Calculated properties

Task: estimate the DFT-PBE result for AlLa₂LuO₆ (R3̄, no. 148) (ε_biax = -2.25% in the (0001) plane).
Answer: computed lowest direct band-gap energy E_dir 4.498 eV

Q: What does DFT-PBEsol give for ZrMoCoSi2 (I-4m2)?
A: The heat of formation is -0.5 eV per atom.

Task: estimate the DFT-PBE result for zinc-blende GaN (F-43m) (remark: doubtful: it includes the strain energy of another functional's geometry).
Answer: energy relative to wurtzite 5.22 meV/atom

Q: What does DFT-PBEsol give for AlInO₃ (R32, no. 155) (ε_biax = -0.8% in the (112̄0) plane)?
A: The electron effective mass m* is 0.26 m0.

Experiment gives Li3LaBi2 (P-3m1) a volume of 24.06 Å³/atom (200 K, diffraction).
Task: estimate the DFT-PBEsol result for Li3LaBi2 (P-3m1).
Answer: mean atomic volume 24 Å^3/atom

Task: estimate the DFT-PBE result for AlNi₃ (Fm3̄m, no. 225).
Answer: lowest Γ-point phonon frequency excluding acoustic modes (imaginary reported as negative) 180.6 1/cm

Q: What does PBE+D3(BJ) give for BaB6 (Pm-3m) (remark: without LO-TO splitting)?
A: The ω_max(Γ) is 1142 1/cm.

Task: estimate the DFT-PBE result for ClCu₃S₃Te (R3m, no. 160) (ε_biax = -0.8% in the (0001) plane).
Answer: E_strained − E_unstrained 0.900 meV/atom and average in-plane normal stress (+ tensile, − compressive) -0.776 GPa

Task: estimate the DFT-PBEsol result for Ag₃Pd₃Sn₂ (Pmm2, no. 25) ([010]–[100] shear strain: +4.5%).
Answer: average DOS within approximately ±0.2 eV of the Fermi level 0.417 states/eV per atom

Task: estimate the GLLB-SC result for ordered HfSnSe₀.₅S₃.₅ (P1, no. 1) (ε_biax = +1.5% in the (001) plane).
Answer: mh* (harmonic average over directions) 0.742 m0

Task: estimate the DFT (LDA) result for B₅GaN₆ (P6̄2m, no. 189) ((112̄0) biaxial strain, ε∥ = -2.4%, ε⊥ = 0).
Answer: computed Eg 3.8 eV

Q: What does DFT (LDA) give for polar orthorhombic O₂Zr (ε_biax = -1.5% in the (001) plane)?
A: The E_strained − E_unstrained is 7.664 meV/atom and the average in-plane normal stress (+ tensile, − compressive) is -7.562 GPa.